Calculated properties

When rhombohedral KNbO₃ [R3m] is calculated with DFT (PBEsol) (remark: doubtful: the result may have an error that comes from the set-up or the analysis), the hole effective mass (harmonic mean over directions) is 1.428 m_0. When ordered Sn₀.₂₅Si₀.₇₅ [P4̄m2] (+1.5% (001) biaxial strain) is calculated with DFT (PBE), the a-axis length is 4.121 Å, the unit cell dimension c is 5.721 Å, the mass density is 3.468 g/cm³, the average nearest-neighbor distance is 2.470 Å, the shortest Sn–X distance (X in the first shell) is 2.594 Å and the distance from Sn to its farthest first-shell neighbor is 2.594 Å. When ReSSe [P-1] (+2% biaxial strain in the (001) plane, other dimensions held) is calculated with HSE06@PBE, the computed band gap is 1.5 eV. Experimentally, unstrained ReSSe (alloy, P-1) has an optical gap of 1.39 eV (exciton peak in optical absorption). We ran PET-OMat-S+D3(BJ) (machine-learned potential) on ZnMnTe₂ [Cm] and found that its formation enthalpy is -0.2 eV per atom. We ran DFT-LDA on Sc₂V₂GeSi [P4mm] (under uniaxial strain of +2% in the [100] direction, other dimensions fixed) and found that its computed band gap is 0.0 eV. When VO [I4/mmm] (+5.4% [110]/[001] shear strain) is calculated with DFT (PBE), the computed band gap is 0.0 eV. When Zr2AlC MAX phase [P63/mmc] is calculated with DFT-LDA, the N(E) within ~0.2 eV of EF is 0.338 states/eV per atom. We ran DFT (PBE) on Co₃Cu₃Cd₂N₂ [P4̄m2] (+1.6% (001) biaxial strain) and found that its a-axis length is 3.960 Å, its unit cell dimension c is 7.738 Å, its mass density is 8.487 g/cm³, its average nearest-neighbor distance is 2.108 Å, its shortest Co–X distance (X in the first shell) is 1.880 Å and its distance from Co to its farthest first-shell neighbor is 1.980 Å. We ran DFT (PBEsol) on BaSrHfTiO6 [Pmmm] (+1.5% uniaxial strain along [001]) (remark: doubtful) and found that its hole effective mass (harmonic mean over directions) is 1.241 m_0. When Zr2SiGeTe8 [Pmmm] is calculated with LAK, the N(E) within ~0.4 eV of EF is 0.549 states/eV per atom. We ran DFT (PBEsol) on ordered Hf₀.₅Ti₀.₅O₂ [C2/m] ((001) biaxial strain, ε∥ = +4.5%, ε⊥ = 0) (remark: doubtful) and found that its hole effective mass (harmonic mean over directions) is 3.695 m_0. When ZnGeN₂ [R3m] (+1.6% (0001) biaxial strain) is calculated with DFT (PBEsol), the minimum optical phonon frequency ω_min at the Γ point (imaginary modes negative) is 122.5 cm^-1. We ran DFT (r2SCAN) on LuScSi₂O₇ [C2] and found that its formation enthalpy is -3.5 eV per atom. When In₄SbBi₃ [Pmma] (+4.5% [100]/[001] shear strain) is calculated with DFT (PBE), the average nearest-neighbor distance is 3.096 Å, the shortest Sb–X distance (X in the first shell) is 3.058 Å and the distance from Sb to its farthest first-shell neighbor is 3.071 Å. We ran SevenNet-0+D3(BJ) (machine-learned potential) on ordered AlP₀.₅As₀.₅ [R3m] and found that its bulk modulus B0 is 87 GPa. When In₂NAs [P3m1] (-1% (101̄0) biaxial strain) is calculated with DFT (PBE), the N(E) within ~0.2 eV of EF is 0.186 states/eV per atom.